Relaxed structures from a DFT study of Co on Nb's site in LiNbO3 (R3c)

They can include metastable forms and reference structures, such as a clean host or a free molecule. Learned potentials proposed many of the starting structures, and made any amorphous part.

A periodic cell (CoLi16Nb15O48, charge +2, net moment 4 μB), relaxed in HSE06 with forces of up to 0.19 eV/Å left:
80
Lattice="-5.1376 -8.8986 0 -10.2753 0 0 -5.1376 -2.9662 -9.2559" pbc="T T T"
Li -7.733 -7.411 -9.254
Nb -10.271 -5.936 -8.562
Nb -18.008 -10.393 -8.527
Nb -12.82 -10.404 -8.53
Nb -15.401 -5.896 -8.524
O -9.238 -7.211 -7.664
O -11.897 -6.208 -7.672
O -9.692 -4.404 -7.664
O -6.648 -2.856 -7.656
O -9.408 -10.663 -7.642
O -14.462 -10.63 -7.649
O -17.385 -8.867 -7.639
O -12.182 -8.923 -7.611
O -14.4 -7.211 -7.641
O -6.74 -6.101 -7.622
O -14.767 -4.325 -7.633
O -11.888 -2.791 -7.628
Li -15.413 -8.901 -6.952
Li -10.21 -8.856 -6.995
Li -12.793 -4.538 -7.028
Li -7.795 -4.439 -7.028
Co -5.147 -2.974 -6.527
Nb -12.852 -7.438 -6.225
Nb -7.681 -7.403 -6.23
Nb -10.288 -2.946 -6.231
O -10.909 -10.554 -5.499
O -5.9 -4.185 -5.486
O -8.272 -5.83 -5.355
O -11.358 -4.247 -5.358
O -13.93 -3.038 -5.408
O -16.043 -10.339 -5.349
O -13.852 -8.733 -5.345
O -8.739 -8.672 -5.342
O -11.198 -7.694 -5.335
O -16.343 -7.638 -5.342
O -13.431 -5.894 -5.347
O -8.649 -3.223 -5.347
Li -10.277 -5.919 -4.716
Li -7.712 -10.296 -4.623
Li -15.334 -5.995 -4.607
Li -7.775 -1.527 -4.584
Nb -15.411 -8.901 -3.897
Nb -10.233 -8.793 -3.87
Nb -12.8 -4.515 -3.878
Nb -7.812 -4.451 -3.866
O -11.891 -9.132 -3.073
O -6.708 -5.731 -3.076
O -4.22 -4.664 -3.095
O -12.235 -2.94 -3.061
O -7.074 -2.926 -3.077
O -4.151 -1.319 -3.104
O -6.781 -9.121 -3.042
O -14.78 -7.377 -3.029
O -9.607 -7.346 -2.959
O -11.841 -5.787 -2.969
O -9.387 -4.641 -2.968
O -9.274 -1.317 -3.03
Li -5.143 -2.966 -2.376
Li -12.866 -7.453 -2.304
Li -7.654 -7.417 -2.308
Li -10.301 -2.921 -2.298
Nb -5.147 -5.918 -1.61
Nb -7.695 -1.477 -1.608
Nb -2.576 -1.493 -1.612
Nb -10.285 -5.924 -1.494
O -8.331 -8.876 -0.709
O -13.455 -8.844 -0.738
O -11.279 -7.251 -0.655
O -6.17 -7.225 -0.743
O -13.812 -6.153 -0.689
O -5.777 -4.405 -0.738
O -8.711 -2.764 -0.694
O -3.584 -2.796 -0.74
O -11.222 -1.719 -0.731
O -6.074 -1.697 -0.724
O -8.648 -6.133 -0.636
O -10.923 -4.404 -0.642
Li -15.412 -8.891 -0.071
Li -7.694 -4.422 0.001
Li -5.13 -0.02 0

A periodic cell (CoLi16Nb15O48, charge +1, net moment 3 μB), relaxed in HSE06:
80
Lattice="-5.1376 -8.8986 0 -10.2753 0 0 -5.1376 -2.9662 -9.2559" pbc="T T T"
Li -10.274 -11.861 -9.247
Nb -10.273 -5.929 -8.558
Nb -18.032 -10.388 -8.516
Nb -12.81 -10.419 -8.516
Nb -15.391 -5.883 -8.52
O -14.47 -10.621 -7.655
O -17.369 -8.86 -7.65
O -14.399 -7.224 -7.653
O -9.25 -7.216 -7.667
O -11.899 -6.186 -7.671
O -9.677 -4.405 -7.665
O -9.38 -10.629 -7.623
O -12.191 -8.899 -7.637
O -6.749 -6.118 -7.642
O -14.791 -4.366 -7.618
O -11.884 -2.79 -7.639
O -6.659 -2.81 -7.618
Li -15.411 -8.9 -6.969
Li -10.224 -8.87 -7.008
Li -12.843 -4.504 -6.998
Li -7.748 -4.422 -7
Co -5.137 -2.967 -6.45
Nb -12.858 -7.44 -6.242
Nb -7.677 -7.409 -6.244
Nb -10.293 -2.939 -6.241
O -10.919 -10.54 -5.396
O -16.054 -10.333 -5.355
O -13.853 -8.736 -5.356
O -8.725 -8.687 -5.351
O -11.203 -7.714 -5.359
O -13.44 -5.901 -5.351
O -8.27 -5.839 -5.369
O -11.362 -4.244 -5.37
O -5.964 -4.19 -5.397
O -13.941 -3.072 -5.395
O -16.34 -7.627 -5.347
O -8.67 -3.208 -5.343
Li -10.277 -5.924 -4.681
Li -7.729 -10.331 -4.642
Li -15.356 -5.932 -4.644
Li -7.741 -1.523 -4.636
Nb -15.412 -8.896 -3.906
Nb -10.239 -8.842 -3.897
Nb -12.811 -4.503 -3.894
Nb -7.773 -4.45 -3.892
O -11.892 -9.133 -3.066
O -6.707 -5.74 -3.061
O -4.212 -4.663 -3.074
O -12.228 -2.939 -3.062
O -7.068 -2.929 -3.067
O -4.135 -1.318 -3.07
O -6.776 -9.115 -3.038
O -14.775 -7.376 -3.035
O -9.627 -7.367 -3
O -11.841 -5.779 -3.003
O -9.364 -4.657 -3.005
O -9.273 -1.314 -3.038
Li -5.135 -2.968 -2.358
Li -12.849 -7.439 -2.302
Li -7.679 -7.415 -2.301
Li -10.288 -2.945 -2.306
Nb -5.149 -5.926 -1.609
Nb -7.697 -1.473 -1.61
Nb -2.569 -1.491 -1.607
Nb -10.277 -5.931 -1.514
O -8.324 -8.873 -0.705
O -13.466 -8.85 -0.731
O -11.283 -7.248 -0.682
O -6.158 -7.236 -0.731
O -13.804 -6.153 -0.697
O -8.641 -6.143 -0.671
O -10.915 -4.408 -0.678
O -5.774 -4.409 -0.736
O -8.709 -2.77 -0.706
O -3.575 -2.797 -0.736
O -11.212 -1.71 -0.724
O -6.074 -1.696 -0.727
Li -10.276 -8.897 -0.003
Li -7.702 -4.444 -0.005
Li -2.572 -4.444 -0.003

A periodic cell (CoLi16Nb15O48, net moment 2 μB), relaxed in HSE06:
80
Lattice="-5.1376 -8.8986 0 -10.2753 0 0 -5.1376 -2.9662 -9.2559" pbc="T T T"
Li -15.41 -11.857 -9.252
Li -5.126 -2.972 -9.156
Nb -18.024 -10.38 -8.524
Nb -12.803 -10.402 -8.517
Nb -15.398 -5.9 -8.531
Nb -10.261 -5.936 -8.541
O -14.467 -10.622 -7.668
O -17.35 -8.854 -7.667
O -12.215 -8.868 -7.656
O -14.398 -7.242 -7.668
O -9.272 -7.24 -7.658
O -11.905 -6.167 -7.676
O -6.767 -6.159 -7.689
O -9.653 -4.415 -7.652
O -11.871 -2.791 -7.66
O -9.349 -10.617 -7.621
O -14.818 -4.405 -7.619
O -6.631 -2.761 -7.599
Li -15.408 -8.896 -6.964
Li -12.896 -4.446 -6.978
Li -10.287 -8.987 -6.893
Li -7.616 -4.419 -6.905
Co -5.156 -2.935 -6.307
Nb -12.858 -7.414 -6.245
Nb -7.687 -7.418 -6.243
Nb -10.295 -2.944 -6.242
O -16.061 -10.324 -5.369
O -10.948 -10.349 -5.41
O -13.852 -8.718 -5.361
O -11.224 -7.662 -5.354
O -16.337 -7.619 -5.352
O -13.476 -5.861 -5.375
O -8.279 -5.863 -5.374
O -11.378 -4.237 -5.373
O -6.167 -4.179 -5.408
O -3.791 -3.094 -5.408
O -8.702 -8.708 -5.348
O -8.705 -3.175 -5.32
Li -5.139 -5.843 -4.698
Li -7.674 -1.521 -4.665
Li -7.715 -10.329 -4.624
Li -10.228 -5.939 -4.629
Nb -15.4 -8.891 -3.912
Nb -10.28 -8.926 -3.936
Nb -12.813 -4.522 -3.895
Nb -7.677 -4.422 -3.933
O -6.679 -5.75 -3.059
O -9.321 -4.694 -3.058
O -4.204 -4.673 -3.061
O -12.235 -2.939 -3.088
O -4.131 -1.328 -3.058
O -11.914 -9.124 -3.045
O -6.772 -9.119 -3.044
O -14.766 -7.385 -3.026
O -9.651 -7.402 -3.042
O -11.851 -5.791 -3.019
O -7.074 -2.916 -3.023
O -9.278 -1.308 -3.035
Li -5.13 -2.977 -2.359
Li -12.842 -7.45 -2.269
Li -7.692 -7.422 -2.325
Li -10.263 -2.981 -2.317
Nb -10.238 -5.953 -1.571
Nb -5.143 -5.932 -1.609
Nb -7.696 -1.475 -1.6
Nb -2.564 -1.494 -1.61
O -13.474 -8.851 -0.719
O -8.31 -8.88 -0.704
O -11.261 -7.247 -0.712
O -6.142 -7.243 -0.72
O -13.785 -6.156 -0.713
O -8.612 -6.162 -0.702
O -10.888 -4.429 -0.737
O -5.766 -4.412 -0.735
O -8.709 -2.779 -0.714
O -3.569 -2.8 -0.735
O -11.207 -1.72 -0.734
O -6.073 -1.69 -0.716
Li -12.815 -4.454 -0.004
Li -7.702 -4.446 -0.005

A periodic cell (CoLi16Nb15O48, charge -1, net moment 1 μB), relaxed in HSE06 with forces of up to 0.17 eV/Å left:
80
Lattice="-5.1376 -8.8986 0 -10.2753 0 0 -5.1376 -2.9662 -9.2559" pbc="T T T"
Li -5.136 -2.958 -9.168
Nb -18.008 -10.39 -8.531
Nb -12.815 -10.399 -8.53
Nb -15.404 -5.895 -8.529
Nb -10.273 -5.931 -8.523
O -14.469 -10.608 -7.668
O -17.352 -8.863 -7.665
O -12.22 -8.849 -7.683
O -14.412 -7.232 -7.664
O -6.781 -6.169 -7.694
O -11.911 -6.13 -7.654
O -11.825 -2.789 -7.688
O -9.31 -10.663 -7.576
O -9.294 -7.254 -7.649
O -14.865 -4.4 -7.566
O -9.624 -4.424 -7.647
O -6.653 -2.733 -7.573
Li -15.41 -8.9 -6.978
Li -10.292 -9.006 -6.92
Li -12.917 -4.383 -6.923
Li -7.595 -4.424 -6.923
Co -5.134 -2.958 -6.302
Nb -12.852 -7.418 -6.235
Nb -7.699 -7.417 -6.233
Nb -10.277 -2.955 -6.233
O -10.835 -10.394 -5.357
O -16.062 -10.334 -5.363
O -13.848 -8.741 -5.362
O -11.222 -7.664 -5.365
O -16.337 -7.617 -5.352
O -8.307 -5.882 -5.376
O -11.313 -4.251 -5.376
O -13.872 -3.214 -5.355
O -8.681 -8.718 -5.335
O -13.488 -5.92 -5.337
O -6.146 -4.181 -5.34
O -8.671 -3.156 -5.32
Li -7.763 -10.409 -4.717
Li -5.136 -5.861 -4.715
Li -7.651 -1.516 -4.716
Li -10.268 -5.929 -4.611
Nb -10.292 -8.976 -3.965
Nb -12.901 -4.397 -3.963
Nb -7.616 -4.424 -3.968
Nb -15.412 -8.895 -3.908
O -11.932 -9.142 -3.053
O -9.68 -7.418 -3.065
O -11.859 -5.709 -3.065
O -9.298 -4.697 -3.07
O -12.222 -2.903 -3.054
O -6.771 -9.098 -3.027
O -14.762 -7.392 -3.02
O -6.678 -5.769 -3.047
O -4.207 -4.673 -3.007
O -7.081 -2.928 -2.993
O -9.296 -1.316 -3.022
O -4.135 -1.313 -3.004
Li -12.803 -7.382 -2.355
Li -7.752 -7.405 -2.361
Li -10.253 -3.02 -2.367
Li -5.137 -2.968 -2.329
Nb -10.269 -5.923 -1.645
Nb -5.155 -5.935 -1.601
Nb -7.706 -1.464 -1.6
Nb -2.558 -1.49 -1.601
O -11.302 -7.22 -0.753
O -13.493 -8.858 -0.701
O -8.32 -8.88 -0.693
O -6.137 -7.255 -0.703
O -13.809 -6.151 -0.684
O -8.651 -6.175 -0.732
O -10.882 -4.402 -0.746
O -5.78 -4.415 -0.721
O -8.71 -2.765 -0.691
O -3.567 -2.797 -0.721
O -11.208 -1.686 -0.695
O -6.078 -1.685 -0.711
Li -10.28 -8.855 -0.037
Li -12.808 -4.459 -0.03
Li -7.734 -4.463 -0.033

A periodic cell (CoLi16Nb15O48, charge -2), relaxed in HSE06 with forces of up to 0.22 eV/Å left:
80
Lattice="-5.1376 -8.8986 0 -10.2753 0 0 -5.1376 -2.9662 -9.2559" pbc="T T T"
Li -5.141 -2.959 -9.153
Nb -17.997 -10.391 -8.542
Nb -12.826 -10.386 -8.546
Nb -15.407 -5.91 -8.542
Nb -10.273 -5.93 -8.519
O -14.478 -10.603 -7.669
O -17.349 -8.861 -7.665
O -12.218 -8.838 -7.687
O -14.412 -7.241 -7.664
O -6.788 -6.169 -7.695
O -11.914 -6.118 -7.654
O -11.82 -2.796 -7.687
O -9.29 -10.671 -7.586
O -9.302 -7.259 -7.648
O -14.874 -4.42 -7.576
O -9.613 -4.426 -7.649
O -6.667 -2.708 -7.584
Li -15.412 -8.903 -6.989
Li -10.295 -9.03 -6.914
Li -12.932 -4.378 -6.913
Li -7.573 -4.415 -6.923
Co -5.137 -2.963 -6.369
Nb -12.85 -7.416 -6.232
Nb -7.703 -7.418 -6.232
Nb -10.275 -2.959 -6.232
O -16.066 -10.336 -5.36
O -13.844 -8.747 -5.36
O -16.334 -7.613 -5.352
O -11.221 -7.638 -5.364
O -8.325 -5.892 -5.375
O -11.283 -4.267 -5.372
O -10.81 -10.344 -5.314
O -8.668 -8.721 -5.334
O -13.496 -5.93 -5.336
O -6.187 -4.184 -5.309
O -13.834 -3.261 -5.307
O -8.669 -3.143 -5.322
Li -5.14 -5.849 -4.704
Li -7.635 -1.516 -4.71
Li -2.635 -1.523 -4.702
Li -10.271 -5.932 -4.587
Nb -10.32 -9.013 -3.992
Nb -7.581 -4.429 -3.993
Nb -12.918 -4.347 -3.996
Nb -15.412 -8.895 -3.906
O -9.686 -7.411 -3.068
O -11.85 -5.703 -3.062
O -9.296 -4.695 -3.07
O -11.949 -9.135 -3.038
O -6.769 -9.088 -3.024
O -14.755 -7.399 -3.018
O -6.673 -5.78 -3.037
O -4.206 -4.68 -2.994
O -12.208 -2.888 -3.038
O -7.081 -2.923 -2.984
O -9.304 -1.32 -3.018
O -4.131 -1.311 -2.99
Li -12.789 -7.361 -2.353
Li -7.778 -7.397 -2.355
Li -10.252 -3.039 -2.357
Li -5.135 -2.969 -2.34
Nb -10.28 -5.929 -1.707
Nb -5.153 -5.93 -1.605
Nb -7.702 -1.467 -1.605
Nb -2.563 -1.49 -1.603
O -11.309 -7.218 -0.755
O -10.873 -4.402 -0.75
O -13.497 -8.863 -0.699
O -8.325 -8.881 -0.688
O -6.133 -7.255 -0.707
O -13.811 -6.15 -0.679
O -8.656 -6.184 -0.742
O -5.784 -4.414 -0.715
O -8.706 -2.766 -0.688
O -3.565 -2.801 -0.715
O -11.211 -1.679 -0.694
O -6.076 -1.683 -0.706
Li -10.285 -8.838 -0.04
Li -12.789 -4.467 -0.039
Li -7.749 -4.481 -0.042

A periodic cell (CoLi16Nb15O48, charge -2, net moment 4 μB), relaxed in HSE06 with forces of up to 0.17 eV/Å left:
80
Lattice="-5.1376 -8.8986 0 -10.2753 0 0 -5.1376 -2.9662 -9.2559" pbc="T T T"
Li -5.126 -2.973 -9.125
Nb -17.988 -10.364 -8.546
Nb -12.814 -10.403 -8.515
Nb -15.402 -5.933 -8.547
Nb -10.271 -5.931 -8.527
O -14.476 -10.604 -7.665
O -9.302 -10.565 -7.667
O -12.209 -8.852 -7.667
O -17.326 -8.842 -7.676
O -14.407 -7.268 -7.674
O -9.292 -7.256 -7.657
O -6.782 -6.159 -7.688
O -11.914 -6.133 -7.663
O -14.786 -4.454 -7.675
O -9.624 -4.422 -7.65
O -11.829 -2.785 -7.682
O -6.678 -2.757 -7.627
Li -15.409 -8.901 -6.968
Li -10.297 -9.005 -6.89
Li -12.919 -4.374 -6.93
Li -7.577 -4.424 -6.896
Nb -12.848 -7.404 -6.23
Nb -7.713 -7.414 -6.231
Nb -10.283 -2.966 -6.23
Co -5.075 -2.957 -6.243
O -16.063 -10.335 -5.359
O -13.847 -8.733 -5.355
O -11.23 -7.595 -5.352
O -13.515 -5.904 -5.356
O -8.354 -5.909 -5.368
O -11.296 -4.271 -5.374
O -13.802 -3.21 -5.355
O -10.899 -10.26 -5.304
O -8.681 -8.73 -5.345
O -16.343 -7.617 -5.345
O -6.231 -4.285 -5.306
O -8.674 -3.149 -5.324
Li -12.793 -10.394 -4.691
Li -5.166 -5.871 -4.701
Li -2.615 -1.508 -4.695
Li -10.267 -5.927 -4.572
Nb -10.329 -9 -3.971
Nb -7.592 -4.431 -3.97
Nb -15.414 -8.895 -3.917
Nb -12.891 -4.41 -3.944
O -9.677 -7.385 -3.069
O -11.869 -5.728 -3.075
O -9.329 -4.699 -3.077
O -11.943 -9.109 -3.008
O -6.772 -9.105 -3.03
O -14.77 -7.389 -3.027
O -6.697 -5.783 -3.006
O -4.225 -4.659 -3.028
O -12.216 -2.915 -3.046
O -7.066 -2.917 -3.004
O -9.295 -1.313 -3.027
O -4.136 -1.319 -3.011
Li -10.248 -3.042 -2.357
Li -12.802 -7.375 -2.333
Li -7.775 -7.408 -2.35
Li -5.138 -2.962 -2.315
Nb -10.233 -5.941 -1.675
Nb -5.155 -5.942 -1.599
Nb -7.711 -1.47 -1.596
Nb -2.564 -1.482 -1.6
O -11.291 -7.222 -0.767
O -10.881 -4.412 -0.773
O -13.497 -8.87 -0.701
O -8.335 -8.873 -0.706
O -6.117 -7.26 -0.697
O -8.631 -6.178 -0.738
O -13.78 -6.133 -0.733
O -5.774 -4.417 -0.716
O -8.704 -2.799 -0.729
O -3.573 -2.797 -0.722
O -11.217 -1.687 -0.712
O -6.078 -1.693 -0.705
Li -10.29 -8.847 -0.027
Li -12.787 -4.453 -0.03
Li -7.732 -4.482 -0.025

A periodic cell (CoLi16Nb15O48, charge -3, net moment 3 μB), relaxed in HSE06:
80
Lattice="-5.1376 -8.8986 0 -10.2753 0 0 -5.1376 -2.9662 -9.2559" pbc="T T T"
Li -5.137 -2.964 -9.104
Nb -17.98 -10.368 -8.55
Nb -12.855 -10.382 -8.549
Nb -15.403 -5.94 -8.549
Nb -10.273 -5.931 -8.518
O -14.508 -10.584 -7.673
O -9.303 -10.546 -7.708
O -17.32 -8.842 -7.67
O -12.219 -8.84 -7.674
O -14.414 -7.274 -7.665
O -6.787 -6.165 -7.677
O -11.914 -6.121 -7.651
O -14.762 -4.465 -7.708
O -11.822 -2.793 -7.672
O -6.764 -2.779 -7.707
O -9.301 -7.26 -7.645
O -9.614 -4.425 -7.647
Li -15.413 -8.902 -6.974
Li -10.314 -9.033 -6.913
Li -7.565 -4.424 -6.914
Li -12.932 -4.346 -6.912
Co -5.137 -2.966 -6.282
Nb -12.846 -7.407 -6.226
Nb -7.714 -7.419 -6.227
Nb -10.27 -2.969 -6.225
O -8.374 -5.927 -5.353
O -11.232 -4.291 -5.354
O -16.057 -10.341 -5.344
O -10.918 -10.213 -5.298
O -13.845 -8.738 -5.344
O -8.666 -8.74 -5.336
O -16.344 -7.62 -5.335
O -11.227 -7.582 -5.344
O -13.515 -5.924 -5.337
O -6.248 -4.351 -5.299
O -13.658 -3.234 -5.301
O -8.652 -3.134 -5.33
Li -12.793 -10.392 -4.696
Li -5.152 -5.88 -4.689
Li -12.877 -1.521 -4.692
Li -10.272 -5.932 -4.566
Nb -10.332 -9.01 -3.976
Nb -7.582 -4.437 -3.977
Nb -12.914 -4.344 -3.977
Nb -15.412 -8.897 -3.91
O -9.657 -7.381 -3.077
O -11.838 -5.739 -3.075
O -9.329 -4.68 -3.08
O -11.943 -9.102 -2.988
O -6.771 -9.093 -3.025
O -14.761 -7.393 -3.021
O -6.7 -5.79 -2.987
O -4.224 -4.66 -3.011
O -12.188 -2.907 -2.991
O -7.057 -2.916 -3.002
O -9.299 -1.318 -3.018
O -4.138 -1.331 -3.004
Li -12.787 -7.353 -2.343
Li -7.785 -7.398 -2.348
Li -10.25 -3.049 -2.35
Li -5.137 -2.968 -2.316
Nb -10.277 -5.932 -1.731
Nb -5.147 -5.933 -1.597
Nb -7.708 -1.475 -1.598
Nb -2.566 -1.486 -1.596
O -11.298 -7.231 -0.772
O -8.645 -6.168 -0.764
O -10.886 -4.4 -0.77
O -13.492 -8.876 -0.699
O -8.366 -8.861 -0.735
O -6.12 -7.248 -0.705
O -13.771 -6.124 -0.73
O -5.777 -4.411 -0.706
O -8.697 -2.812 -0.732
O -3.571 -2.798 -0.706
O -11.222 -1.677 -0.698
O -6.075 -1.692 -0.698
Li -10.301 -8.838 -0.04
Li -12.78 -4.456 -0.04
Li -7.74 -4.496 -0.039

A periodic cell (CoLi16Nb15O48, charge -4, net moment 2 μB), relaxed in HSE06:
80
Lattice="-5.1376 -8.8986 0 -10.2753 0 0 -5.1376 -2.9662 -9.2559" pbc="T T T"
Li -5.142 -2.954 -9.096
Nb -12.84 -10.423 -8.592
Nb -10.255 -5.974 -8.58
Nb -15.406 -5.937 -8.552
Nb -17.978 -10.36 -8.549
O -14.51 -10.575 -7.654
O -9.303 -10.539 -7.708
O -17.31 -8.844 -7.664
O -14.428 -7.269 -7.664
O -6.787 -6.16 -7.676
O -14.753 -4.464 -7.711
O -11.835 -2.791 -7.67
O -6.755 -2.799 -7.7
O -12.258 -8.856 -7.631
O -9.286 -7.273 -7.646
O -11.917 -6.114 -7.636
O -9.653 -4.433 -7.611
Li -15.396 -8.908 -6.972
Li -10.339 -9.044 -6.922
Li -12.927 -4.351 -6.92
Li -7.58 -4.431 -6.919
Nb -12.799 -7.393 -6.281
Nb -10.231 -2.985 -6.274
Co -5.146 -2.967 -6.281
Nb -7.725 -7.42 -6.226
O -8.38 -5.928 -5.351
O -16.056 -10.342 -5.334
O -10.927 -10.21 -5.298
O -13.853 -8.682 -5.301
O -8.663 -8.749 -5.332
O -16.355 -7.613 -5.336
O -11.208 -7.579 -5.343
O -13.514 -5.91 -5.328
O -6.244 -4.366 -5.296
O -11.235 -4.246 -5.309
O -13.676 -3.219 -5.303
O -8.631 -3.133 -5.33
Li -12.803 -10.37 -4.717
Li -5.148 -5.902 -4.696
Li -12.86 -1.531 -4.697
Li -10.278 -5.915 -4.568
Nb -10.336 -9.004 -3.975
Nb -15.391 -8.937 -3.97
Nb -12.914 -4.381 -4.032
Nb -7.581 -4.431 -3.973
O -9.651 -7.38 -3.075
O -11.834 -5.753 -3.068
O -9.331 -4.675 -3.08
O -11.946 -9.095 -2.987
O -6.776 -9.092 -3.012
O -14.806 -7.409 -2.975
O -6.716 -5.785 -2.982
O -4.23 -4.65 -2.99
O -12.228 -2.925 -2.961
O -7.044 -2.917 -2.998
O -9.286 -1.335 -3.021
O -4.153 -1.323 -3.001
Li -12.804 -7.361 -2.351
Li -10.273 -3.058 -2.364
Li -7.776 -7.406 -2.338
Li -5.119 -2.97 -2.304
Nb -10.283 -5.935 -1.729
Nb -2.519 -1.472 -1.655
Nb -5.105 -5.942 -1.65
Nb -7.718 -1.476 -1.598
O -11.29 -7.241 -0.765
O -8.656 -6.155 -0.764
O -10.894 -4.4 -0.769
O -13.497 -8.877 -0.697
O -8.369 -8.849 -0.724
O -6.133 -7.196 -0.651
O -13.749 -6.126 -0.73
O -5.776 -4.404 -0.687
O -8.691 -2.822 -0.729
O -3.58 -2.742 -0.668
O -11.202 -1.678 -0.7
O -6.087 -1.68 -0.7
Li -12.788 -4.434 -0.057
Li -10.287 -8.856 -0.04
Li -7.721 -4.511 -0.044

A periodic cell (CoLi16Nb15O48, charge -2, net moment 2 μB), relaxed in HSE06 with forces of up to 0.13 eV/Å left:
80
Lattice="-5.1376 -8.8986 0 -10.2753 0 0 -5.1376 -2.9662 -9.2559" pbc="T T T"
Li -10.273 -11.822 -9.148
Nb -17.978 -10.365 -8.558
Nb -12.841 -10.386 -8.544
Nb -15.406 -5.889 -8.519
Nb -10.274 -5.93 -8.519
O -14.495 -10.59 -7.674
O -9.304 -10.576 -7.704
O -17.326 -8.838 -7.676
O -12.227 -8.837 -7.685
O -9.295 -7.255 -7.65
O -14.418 -7.232 -7.658
O -6.78 -6.156 -7.68
O -9.618 -4.421 -7.65
O -11.824 -2.788 -7.684
O -11.91 -6.122 -7.646
O -14.842 -4.397 -7.553
O -6.711 -2.744 -7.64
Li -15.415 -8.896 -6.974
Li -10.303 -9.025 -6.931
Li -12.908 -4.359 -6.893
Li -7.595 -4.414 -6.906
Co -5.124 -2.967 -6.31
Nb -12.85 -7.417 -6.229
Nb -7.712 -7.425 -6.228
Nb -10.278 -2.961 -6.231
O -16.063 -10.336 -5.353
O -13.847 -8.747 -5.357
O -11.221 -7.664 -5.362
O -8.368 -5.927 -5.358
O -11.276 -4.274 -5.368
O -10.83 -10.379 -5.341
O -8.67 -8.749 -5.342
O -16.344 -7.62 -5.343
O -13.494 -5.929 -5.332
O -6.242 -4.3 -5.311
O -13.755 -3.221 -5.314
O -8.672 -3.146 -5.323
Li -5.151 -5.875 -4.694
Li -12.88 -1.524 -4.692
Li -7.636 -1.525 -4.717
Li -10.287 -5.941 -4.582
Nb -10.29 -9.001 -3.971
Nb -12.913 -4.354 -3.976
Nb -7.589 -4.444 -3.981
Nb -15.409 -8.901 -3.909
O -11.933 -9.148 -3.052
O -9.673 -7.43 -3.076
O -11.847 -5.722 -3.076
O -9.334 -4.705 -3.074
O -6.769 -9.1 -3.024
O -14.76 -7.396 -3.024
O -6.694 -5.791 -3.007
O -4.221 -4.663 -3.017
O -12.194 -2.904 -3.008
O -7.082 -2.937 -2.986
O -9.301 -1.322 -3.017
O -4.129 -1.33 -2.997
Li -12.786 -7.369 -2.367
Li -10.247 -3.034 -2.351
Li -7.772 -7.405 -2.347
Li -5.141 -2.971 -2.323
Nb -10.28 -5.897 -1.695
Nb -5.146 -5.93 -1.6
Nb -7.704 -1.471 -1.605
Nb -2.555 -1.488 -1.592
O -11.298 -7.225 -0.783
O -8.654 -6.168 -0.755
O -13.483 -8.86 -0.722
O -8.343 -8.867 -0.716
O -6.131 -7.243 -0.706
O -13.779 -6.124 -0.725
O -10.881 -4.387 -0.737
O -5.776 -4.407 -0.714
O -8.71 -2.769 -0.682
O -3.561 -2.793 -0.708
O -11.207 -1.663 -0.674
O -6.075 -1.688 -0.708
Li -10.292 -8.842 -0.04
Li -7.74 -4.475 -0.035
Li -12.79 -4.45 -0.027

A periodic cell (CoLi16Nb15O48, charge -2, net moment 4 μB), relaxed in HSE06 with forces of up to 0.27 eV/Å left:
80
Lattice="-5.1376 -8.8986 0 -10.2753 0 0 -5.1376 -2.9662 -9.2559" pbc="T T T"
Li -5.139 -2.947 -9.098
Nb -17.981 -10.372 -8.553
Nb -12.852 -10.39 -8.551
Nb -15.403 -5.902 -8.527
Nb -10.276 -5.927 -8.526
O -14.5 -10.59 -7.675
O -9.297 -10.583 -7.68
O -12.221 -8.85 -7.681
O -17.329 -8.847 -7.672
O -9.29 -7.254 -7.659
O -14.414 -7.242 -7.66
O -6.781 -6.156 -7.669
O -11.909 -6.129 -7.652
O -9.618 -4.423 -7.654
O -11.824 -2.793 -7.681
O -6.743 -2.771 -7.67
O -14.809 -4.413 -7.644
Li -15.411 -8.901 -6.981
Li -10.291 -9 -6.944
Li -7.599 -4.42 -6.917
Li -12.934 -4.349 -6.907
Nb -12.845 -7.418 -6.232
Nb -7.711 -7.418 -6.234
Nb -10.273 -2.967 -6.23
Co -5.184 -2.907 -6.231
O -16.06 -10.342 -5.352
O -13.848 -8.743 -5.357
O -8.687 -8.749 -5.355
O -11.216 -7.644 -5.359
O -8.362 -5.925 -5.355
O -11.259 -4.279 -5.365
O -10.878 -10.335 -5.35
O -16.349 -7.625 -5.341
O -13.491 -5.935 -5.328
O -6.219 -4.311 -5.306
O -13.734 -3.258 -5.303
O -8.657 -3.152 -5.331
Li -12.806 -10.397 -4.684
Li -5.145 -5.881 -4.688
Li -12.882 -1.53 -4.713
Li -10.285 -5.913 -4.586
Nb -12.905 -4.363 -3.965
Nb -7.598 -4.445 -3.969
Nb -15.413 -8.896 -3.911
Nb -10.28 -8.95 -3.941
O -9.644 -7.42 -3.07
O -11.819 -5.738 -3.074
O -9.319 -4.697 -3.067
O -11.921 -9.129 -3.041
O -6.769 -9.099 -3.026
O -14.763 -7.394 -3.025
O -6.692 -5.787 -3.005
O -4.211 -4.671 -3.004
O -12.193 -2.905 -3.01
O -7.07 -2.926 -3.006
O -9.289 -1.317 -3.026
O -4.136 -1.331 -3.02
Li -12.788 -7.363 -2.351
Li -10.246 -3.025 -2.362
Li -7.75 -7.394 -2.319
Li -5.137 -2.971 -2.321
Nb -10.292 -5.89 -1.678
Nb -5.147 -5.936 -1.597
Nb -7.71 -1.476 -1.603
Nb -2.555 -1.489 -1.599
O -11.289 -7.226 -0.778
O -8.656 -6.161 -0.755
O -13.479 -8.866 -0.715
O -8.351 -8.866 -0.732
O -6.13 -7.252 -0.709
O -13.782 -6.135 -0.717
O -10.9 -4.391 -0.747
O -5.777 -4.414 -0.712
O -8.706 -2.786 -0.711
O -3.567 -2.794 -0.715
O -11.216 -1.675 -0.689
O -6.076 -1.693 -0.71
Li -10.295 -8.845 -0.041
Li -12.809 -4.451 -0.026
Li -7.737 -4.483 -0.039
